crystal & space group & case & expt. & functional & remark & result \\
\hline
(110)-oriented TiHfCN surface & P4/mmm & 6.7 Å film & - & DFT (PBE) & - & average distance from each atom to its closest neighbor 2.167 Å; film thickness measured between the outermost atomic centers 4.504 Å; minimum interatomic distance 2.068 Å \\
AlAs (aluminum arsenide) & - & thin film exposing the (110) face, about 8 Å thick & - & BLYP & - & calculated bandgap energy 1.27 eV \\
(11-20)-oriented Zn3SeTe2 surface & P3m1 & 6.3 Å film & - & PET-MAD-S 1.6 (machine-learned potential) & - & surface energy per unit area 0.38 J/m² \\
RbSn4P3O12 & F-43c & - & - & MACE-MPA-0 (machine-learned potential) & - & enthalpy of formation -2.11 eV atom⁻¹ \\
Ca4SnPbO8 & P2/m & - & - & MACE-MPA-0 (machine-learned potential) & - & V/N 13.9 A^3/atom \\
TaWO4 & Cmmm & Cl at the O position (next to 1 Ta and 2 W), 6.25% Cl & - & DFT (PBEsol) & doubtful: the cells may differ in a second way, such as a distortion that only some of them made, so their differences needn't come from the stated change & density of states within about 0.4 eV of the Fermi energy 0.343 states/eV per atom \\
CaMgO4 & P21/c & - & - & DFT (PBEsol) & - & hole effective mass (harmonic mean over directions) 1.951 m0; Hill shear modulus 42.29 GPa; Hill Young's modulus E_H 112.8 GPa; Hill-averaged Poisson ratio 0.333; polycrystalline P-wave velocity 7.247 km/s; isotropic aggregate V_S 3.623 km/s \\
CdV2O6 (cadmium metavanadate) & C2/m & - & a = 9.359, b = 3.568, c = 6.98 Å (crystal structure determination, on the paper's own axes), density = 4280 kg/m³, or 4.28 g/cm³ & DFT (r2SCAN) & - & lattice parameter a 9.883 Å; unit-cell edge length b 3.601 Å; lattice parameter c 7.082 Å; density ρ 4.200 g/cm3; average distance from each atom to its closest neighbor 1.771 Å; angle β between the conventional lattice vectors a and c 103.2 ° \\
FeGa3 (iron trigallide) & P42/mnm & (001) face, 16.5 Å film & - & revPBE & doubtful & E_vac − E_F 4.36 eV \\
VSnS4 & C2/m & sheet, 1 layer & - & PBE+D3(BJ) & - & cleavage energy 0.43 J/m² \\
(110)-oriented zinc-blende gallium nitride surface & F-43m & 8.0 Å film & GaN (P63mc): electron affinity = 4.1 eV & BLYP & - & electron affinity 4.16 eV \\
Ni2Au & C2/m & - & - & EAM (force field) & - & incompressibility 130 GPa \\
(11-20)-oriented Hf4Al2CN surface & P-3m1 & 4.8 Å film & - & DFT (PBEsol) & - & E_vac − E_F 3.65 eV \\
(110)-oriented Co2Pd surface & I4/mmm & 3.7 Å film & - & DFT (PBE) & - & surface energy per unit area 1.93 J/m² \\
Ge7Si & P3m1 & neutral Ge vacancy (site 2 of 7), 32-atom cell & - & DFT (LDA) & doubtful & total spin moment per cell 0.000 μ_B \\
HfZrSeS3 & - & free-standing 2D crystal & - & DFT (PBEsol) & - & ionization potential (IP) 5.99 eV \\